Compound, Symmetry, Case, Theory, Remark, Result, lab value
Bi2HfP2Ti3, "P3m1, #156", "(11-20) face, 7.3 Å thick film", HSE06, doubtful: it includes the strain energy of another functional's geometry, surface energy 1.47 J/m2, -
CoIr3Ru3, "R3m, #160", "(11-20) face, 6.7 Å thick film", PBEsol, -, density of states within about 0.2 eV of the Fermi level 1.336 states/eV per atom; spin polarisation near the Fermi level -6.39 %; largest spin moment on one atom 1.789 μB, -
C2CuNZr4, "R-3m, #166", "(11-20) face, 4.9 Å thick film", LDA, -, density of states within about 0.2 eV of the Fermi level 0.553 states/eV per atom, -
Mo2S5Se5W3, "Cm, #8", "2D form, 1-layer", rVV10, doubtful, ionization energy 5.50 eV, -
CGa2Ru2Y, "P4/mmm, #123", "point defect Ag(Ru), 1 of 8 replaced", HSE06, -, density of states within about 0.4 eV of the Fermi level 0.330 states/eV per atom, -
Pb5CdSe6, C2/m, "(010) surface, 19.1 Å film", PBEsol, -, surface energy 0.43 J/m2, -
Ga3In3PSb5, "Cm, #8", "point defect Cd(In) (next to 1 P and 3 Sb), 1 of 9 replaced", PET-OMat-S (machine-learned potential), -, substitution energy 0.29 eV, -
PtZn2Zr, "F-43m, #216", "(110) face, 6.7 Å thick film", r²SCAN+SOC, -, surface energy 1.49 J/m2, -
Cu9Hf2Sc, "C2/m, #12", -, r²SCAN+SOC, -, density of states within about 0.4 eV of the Fermi level 0.747 states/eV per atom, -
In4O12Sn3, "P1, #1", "point defect Mg(In) (site 3 of 4), 1 of 8 replaced", PBEsol, doubtful, calculated widest gap near the Fermi level 1.256 eV, "In4O12Sn3 (alloy, R-3): optical gap = 3.8 eV (film, UV absorption edge)"
Hf5In2, "C2/m, #12", -, MACE-MPA-0 (machine-learned potential), without LO-TO splitting, top optical phonon 131 cm-1, -
Fe2Mg, "P63/mmc, #194", "(10-10) face, 8.3 Å thick film", HSE12, doubtful: it includes the strain energy of another functional's geometry, surface energy 1.17 J/m2, -
Rh3Pt4Pd, C2/m, "Ag substituting for Rh (next to 8 Pt and 4 Rh), 1 in 12", r²SCAN, -, substitution energy 0.32 eV, -
AlGaGe2O7, "Cc, #9", -, SevenNet-l3i5 (machine-learned potential), -, shear modulus (Hill average) 53.68 GPa; Young's modulus (Hill average) 136.6 GPa; highest zone-centre vibration of the computed cell 921.7 cm⁻¹; energy of mixing from Al2Ge2O7 and Ga2Ge2O7 in the C2/c structure 1.171 meV/atom; Poisson's ratio (Hill average) 0.272; longitudinal speed of sound in a polycrystal 6.270 km/s, -
GaS8Ti2V2, "Imm2, #44", "(110) face, 14.5 Å thick film", r²SCAN, -, density of states within about 0.2 eV of the Fermi level 0.142 states/eV per atom; spin polarisation near the Fermi level 74.83 %; largest spin moment on one atom 1.978 μB, -
RbLi2F3, Immm, -, r²SCAN, -, hole mass (harmonic mean over directions) 2.307 m_e, -
Al9Cu2Ir, "P4/mmm, #123", "neutral point defect V(Cu), 48-atom supercell, elemental reference states", PET-MAD-S 1.6 (machine-learned potential), -, defect formation energy 0.95 eV, -
AgCuZnSnTe4, I-4, -, r²SCAN, -, lattice constant a 6.234 Å; lattice constant c 12.51 Å, -
ordered ScIn0.8Ga0.2, "P4/mmm, #123", "(101) face, 9.4 Å thick film", HSEsol, doubtful: it includes the strain energy of another functional's geometry, surface energy 1.46 J/m2, -
Ag3Al4InLa2, "P-4m2, #115", "neutral point defect V(Ag) (5-fold site), 30-atom supercell", LDA, -, density of states within about 0.4 eV of the Fermi level 0.499 states/eV per atom, -
ordered MoSe1.6Te0.4, -, "point defect Sc(Mo) (site 4 of 5) in a sheet, 10% Sc doping", HSE06, -, calculated widest gap near the Fermi level 1.154 eV; calculated gap between filled and empty levels 0.000 eV, -
dimagnesium carbide, "Fm-3m, #225", -, PBEsol, -, volume 13.3 Å³/atom, -
ordered KTe0.5S1.5, "P21/c, #14", "point defect Sb(Te), 1 of 4 replaced", r²SCAN, -, substitution energy 0.10 eV, -
Hf3Se4TaTe4, "Cm, #8", "2D form, 2L", MS1, -, work function 4.80 eV, -
BeGeNa2Se4, "I-4, #82", -, HSE03, -, volume 24.4 Å³/atom, -
Cd4MgSe2Te3, "Cm, #8", -, r²SCAN, -, lattice constant a 7.803 Å; lattice constant b 4.505 Å; lattice constant c 18.56 Å, -
Sb2SeTe2, "P-1, #2", "point defect Br(Se) (6-fold site), 1 of 6 replaced", OFR2, -, calculated gap between filled and empty levels 0.000 eV, -
SrZnIn2Sn, I4mm, -, r²SCAN, -, lattice constant a 4.780 Å; lattice constant c 11.63 Å; density 6.268 g/cm³; mean distance to the nearest neighbour 2.861 Å; shortest distance between two atoms 2.621 Å, -
Au4AlP10, R3m, "neutral Al-on-Au antisite (4-fold site), 30-atom cell, from the pure elements", r²SCAN, -, defect formation energy 0.10 eV, -
Hf3NSi, "Cmcm, #63", -, optB88-vdW, -, density of states within about 0.2 eV of the Fermi level 0.392 states/eV per atom, -
Cr2FeSe4, "C2/m, #12", "(110) face, 17.0 Å thick film", mBEEF, doubtful: it includes the strain energy of another functional's geometry, surface energy 0.51 J/m2, -
CrIr5, "Amm2, #38", -, PBEsol, -, volume 13.6 Å³/atom, -